Computed values

ordered Mg₀.₅Zn₀.₅O (Pmm2) (atomic ordering with Pmm2 symmetry) was studied in HSE06@PBE, where its theoretical band gap equals 3.34 eV. Experiment gives Mg0.5Zn0.5O (alloy, P63mc) a band gap of 4.5 eV (film). CdPbSe₂ (P3m1) was studied in HSE06@PBE, where its theoretical band gap equals 1.42 eV. ZnAgPt₂ (Pmmm) was studied in optB88-vdW, where its energy of formation equals -0.28 eV/atom. Within MACE-MPA-0 (machine-learned potential), Ni₂ZrSrSb₂ (R3m) is found to have an elastic constant C44 of 38.21 GPa. PdTe₂ (Pa3̄) was studied in HSE06 (remark: doubtful: the step to a band edge, which was taken from another method's bands, may not hold here), where its theoretical band gap equals 0.00 eV. Experimentally, PdTe2 (P-3m1) has a band gap of 0 eV (a metal, no gap). In2TeSe (P4/mmm) was studied in TPSS, where its volume equals 26.1 Å³/atom. Pb2ZrTiO6 (P4/mmm) was studied in SevenNet-0 (machine-learned potential) (remark: without LO-TO splitting), where its top optical phonon equals 713 cm-1. Within LDA, In2TeP (Imma) (at 6 GPa) is found to have a volume of 22.6 Å³/atom. PdPt₃Mo₂ (Pmm2) ((001) biaxial strain, ε = -1%) was studied in PBE, where its theoretical band gap equals 0.00 eV. Within LDA, ordered W₀.₁₂₅Mo₀.₈₇₅ (P2/m) ((100) biaxial strain, ε = +2.4%) is found to have a volume of 15.6 Å³/atom. PbGe₂SiTe₅ (Cm) was studied in MACE-MPA-0 (machine-learned potential) (remark: without LO-TO splitting), where its top optical phonon equals 241 cm-1. Within PBEsol, BaGeO3 (Amm2) (remark: doubtful) is found to have a mean electronic relative permittivity of 4.715 and a long-wavelength refractive index (mean over directions) of 2.171. Experiment gives BaGeO3 (hexagonal) a refractive index of 1.726 (at 589 nm, greatest principal value). Within PBE, Cu2NiSnS4 (I-4) (-2.25% biaxial strain in the (001) plane) is found to have a theoretical band gap of 0.00 eV. As measured, Cu2NiSnS4 (phase not stated) has an optical gap of 1.35 eV (direct, Cu-rich and Ni-poor film, Tauc plot). Within PBE, Nb₂SrLi₂O₇ (I4/mmm) (biaxially strained by +2% in the (001) plane, cell otherwise fixed) is found to have a theoretical smallest direct gap of 2.006 eV. NiPtV (Imm2) (-2% axial strain in the [100] direction) was studied in PBEsol, where its lattice constant a equals 2.599 Å, its lattice constant b equals 3.664 Å, its lattice constant c equals 7.900 Å, its density equals 13.45 g/cm³, its mean distance to the nearest neighbour equals 2.581 Å and its shortest distance from V to its first shell of neighbours equals 2.571 Å. Within PET-MAD-S 1.6 (machine-learned potential), Al₅CuTa₂ (P4/mmm) is found to have a bulk modulus of 139 GPa. Within optB86b-vdW, WMoS2Se2 (P3m1) (-0.75% biaxial strain in the (0001) plane) is found to have a hole mass (harmonic mean over directions) of 0.857 m_e. NiMnVSi (F4̄3m) (under 16 GPa) was studied in LDA, where its density of states within about 0.2 eV of the Fermi level equals 1.360 states/eV per atom, its mean Fermi velocity equals 1.990 10⁵ m/s and its largest spin moment on one atom equals 0.000 μB. 211 MAX phase Nb₂CAl was studied in r2SCAN, where its lowest optical phonon at the zone centre (negative if imaginary) equals 85.52 cm⁻¹. Y₂MgC₂ (P6̄m2) was studied in PBE (remark: doubtful), where its density of states within about 0.2 eV of the Fermi level equals 0.123 states/eV per atom. Within r2SCAN+rVV10, Ti₂HfBaO₇ (Imma) is found to have a theoretical band gap of 3.01 eV. Within RPBE, WTiZnO₆ (Cm) is found to have an energy of formation of -2.27 eV/atom. Within LDA+U, TiZrSr₂O₆ (Amm2) (remark: doubtful) is found to have a mean electron mass of 0.70 m_e. Within LDA, ordered Hf₀.₅Zr₀.₅O₂ (P4̄m2) is found to have a volume of 10.7 Å³/atom.